| formula | symmetry | case | method | remark | top optical phonon [cm-1] | experimental value |
|---|---|---|---|---|---|---|
| trigonal SrCo2P2 | P3221 | in the unit cell of SrIr2P2 | r2SCAN meta-GGA | without LO-TO splitting | 341 | - |
| tetragonal Na2InNbO4 | I-42m | - | MACE-MPA-0 (machine-learned potential) | doubtful: it relaxed to a cell whose proportions differ from the given one's by over 8%; without LO-TO splitting | 741 | - |
| Cu2OSe | I-42d | - | PET-OMat-S (machine-learned potential) | without LO-TO splitting | 441 | - |
| AlB2-type CaSi2 | - | P = 10 GPa | DFT-LDA | without LO-TO splitting | 492 | CaSi2 (layered Zintl phase, R-3m) at ambient pressure: highest zone-centre phonon = 415 cm⁻¹ (powder, Raman spectroscopy) |
| rhombohedral In7As2Sb5 | R3m | +0.75% strain applied along the [11-20] axis | r2SCAN meta-GGA | without LO-TO splitting | 208 | - |
| tetragonal ordered Ga0.75Al0.25N | I-42m | under uniaxial strain of -4.5% in the [001] direction, other dimensions fixed | GFN1-xTB (tight binding) | without LO-TO splitting | 547 | - |
| Cu3Au-type PdCu3 | - | - | DFT-LDA | without LO-TO splitting | 261 | - |
| cubic Na2Rh | Fm-3m | - | optPBE-vdW | without LO-TO splitting | 162 | - |